Computed values

| Compound | Symmetry | System | Theory | Remark | Result | measured |
|---|---|---|---|---|---|---|
| HfSSe | - | two-dimensional structure, -0.8% uniaxial strain along a shortest lattice vector | SevenNet-0 (machine-learned potential) | without LO-TO splitting | highest Γ-point phonon frequency 300 cm^-1 | - |
| cubic InLi₂Mg | Fm3̄m, #225 | at 2 GPa | PBEsol | - | polycrystalline Poisson's ratio ν (Hill average) 0.225; speed of sound (longitudinal, polycrystalline) 4.634 km/s; transverse wave speed cT in a polycrystalline solid 2.761 km/s; ΘD (elastic) 352.3 K | - |
| NiAs-type PtSn | - | - | SevenNet-0 (machine-learned potential) | - | V/N 20.9 A^3/atom | volume 19.91 Å³/atom (diffraction) |
| hexagonal ReS₄W | P6̄m2, #187 | at 6 GPa | LDA | - | electronic density of states near the Fermi level (within about 0.2 eV) 0.548 states/eV per atom | - |
| ZnSn3O4 | P4mm | - | LDA | - | V/N 16.5 A^3/atom | - |
| monoclinic ordered Al₀.₅Ga₀.₅P₀.₇₅As₀.₂₅ | Pm, #6 | -0.8% uniaxial strain along [100] | PBEsol | - | average electron effective mass 0.30 m0 | - |
| trigonal ordered Mg₀.₅Zn₀.₅Se | P3m1, #156 | +2.25% uniaxial strain along [0001], other dimensions held | HSE06@PBE | - | calculated band gap 2.54 eV | - |
| chalcopyrite NaPN2 | I-42d | -2.4% biaxial strain in the (001) plane | PBEsol | - | strain perpendicular to the (001) plane 3.079 % | - |
| trigonal ordered Hg₀.₅Zn₀.₅Se | P3m1, #156 | -0.5% biaxial strain in the (0001) plane | LDA | - | calculated band gap 0.00 eV | - |
| zircon-type O₄SiZr | - | +3% biaxial strain in the (100) plane, other dimensions held | PBE | - | average nearest-neighbor distance ⟨dNN⟩ 1.747 Å; shortest Si nearest-neighbour distance 1.662 Å; maximum first-shell Si–neighbour separation r_max 1.666 Å | - |
| triclinic N₂OZr₂ | P1, #1 | -1.5% uniaxial strain along [001] | PBE | - | average electron effective mass 1.00 m0 | - |
| tetragonal GeHfO₈Si₂ | I4̄m2, #119 | +2% biaxial strain in the (110) plane, other dimensions held | PBE | - | calculated band gap 1.02 eV | - |
| Cd2SSe | R3m | +1.5% biaxial strain in the (0001) plane, other dimensions held | PBEsol | - | minimum optical phonon frequency ω_min at the Γ point (imaginary modes negative) 40.18 cm^-1 | - |
| CuAu-type Ga₀.₅In₀.₅As | - | - | MACE-MPA-0 (machine-learned potential) | - | V/N 26.8 A^3/atom | - |
| hexagonal BLiPt₃ | P6/mmm, #191 | - | PW91 | - | calculated band gap 0.00 eV | - |
| monoclinic PdPt₃Si₄ | Pm, #6 | - | WC | - | electronic density of states near the Fermi level (within about 0.2 eV) 0.232 states/eV per atom | - |